Au₂Li₂Mg₆Ba in Amm2 | DFT (r2SCAN) | crystal density: 4.460 g cm⁻³ | average nearest-neighbor distance: 2.831 Å | a-axis lattice constant: 4.477 Å | cell length b: 8.105 Å | lattice parameter c: 14.18 Å | mean Li-site bond distance (CN = 8): 2.967 Å
γ-TaNO, biaxial ε∥ = +1.6%, (100) plane | DFT (r2SCAN) | V/N: 14 Å³/atom; vs experiment: unstrained TaNO (C2/m): volume = 13.51 Å³/atom (diffraction)
HfMgN₂ in P3m1 | SCAN+rVV10 | theoretical E_gap: 2.8 eV
Cd₅ZnBa₅ in Amm2, biaxial ε∥ = +2%, (001) plane | DFT (r2SCAN) | largest Zn–ligand distance in the first coordination shell: 2.836 Å | relative change in the (001) interplanar spacing: -1.896 %
Ba₃SiN₃ in R3̄ | DFT (PBEsol) (remark: doubtful: two programs disagree under PBEsol) | formation energy per atom: -0.8 eV/atom
BiNiPd₆ in P4/mmm, +1% uniaxial strain parallel to [001] | DFT (PBEsol) | uniaxial stress (+ tensile, − compressive): 0.548 GPa
NiNbSi₃ in Cmmm, +1.6% uniaxial strain parallel to [001] | hybrid DFT (HSE06) | V/N: 14 Å³/atom
D022 Al₃V in I4/mmm | DFT (r2SCAN) | V/N: 14 Å³/atom
HgCl₂ in P3̄m1 | B3LYP (remark: doubtful: it includes the strain energy of another functional's geometry) | energy relative to the Pnma phase: 79.96 meV/atom
SbAl₃N₂P₂ in P3m1 | DFT (r2SCAN) | DOS within ~0.2 eV of EF: 0.177 states/eV per atom
CdS in R3m, -3% uniaxial strain along [1-100] | DFT (PBEsol) | directional harmonic mean hole mass ⟨1/mh*⟩⁻¹: 0.315 m₀ | E(ε) − E(0): 3.572 meV/atom | uniaxial stress (+ tensile, − compressive): -1.395 GPa; vs experiment: unstrained CdS (P63mc): hole mass = 0.8 m_e (300 K)
Ti₂ZrBa₃O₉ in Pmm2, (010) plane strained biaxially by +3%, remaining dimensions unchanged | DFT (LDA) | theoretical E_gap: 2.0 eV
AgCu₂Sb in P4/mmm | DFT (LDA) (remark: doubtful) | average Fermi velocity: 9.669 10⁵ m/s
Co3PtNi4 in Cm | PET-OMat-S (machine-learned potential) | V/N: 12 Å³/atom
Cu₁₅Ir in P6̄m2 | HSE12s | DOS within ~0.4 eV of EF: 0.287 states/eV per atom
Au₄Ni₃ in I4/mmm, -1.2% uniaxial strain parallel to [100] | DFT (PBEsol) | V/N: 14 Å³/atom
WLuBa₂O₆ in P4/mmm, +1% uniaxial strain parallel to [100] | DFT (r2SCAN) | V/N: 15 Å³/atom
CoNi in Pm3̄m | SCAN+rVV10 | formation energy per atom: 0.1 eV/atom
Ni₅U in F4̄3m | DFT (PBEsol) | V/N: 12 Å³/atom
BiRb₂CsO₄ in I4̄2m | DFT (PBEsol) | conduction-band effective mass: 0.60 m₀
beta-HfBaP₂O₈ | DFT (r2SCAN) | formation energy per atom: -3.2 eV/atom
BaSrTi2Sn4O12 in I4mm, +1% biaxial strain in the (001) plane | evGW0@r²SCAN | theoretical Eg^dir: 3.741 eV
C₂H₂BClF₃N in P1̄, at a pressure of 0.5 GPa | rVV10 (remark: without LO-TO splitting) | maximum zone-center phonon frequency (no LO-TO splitting): 3070 cm⁻¹
fergusonite NbGdO₄, biaxial ε∥ = +1%, (001) plane | PBEsol+U+SOC | maximum atom-resolved spin moment: 6.807 μ_B | magnitude of the largest atomic orbital magnetic moment: 0.008 μ_B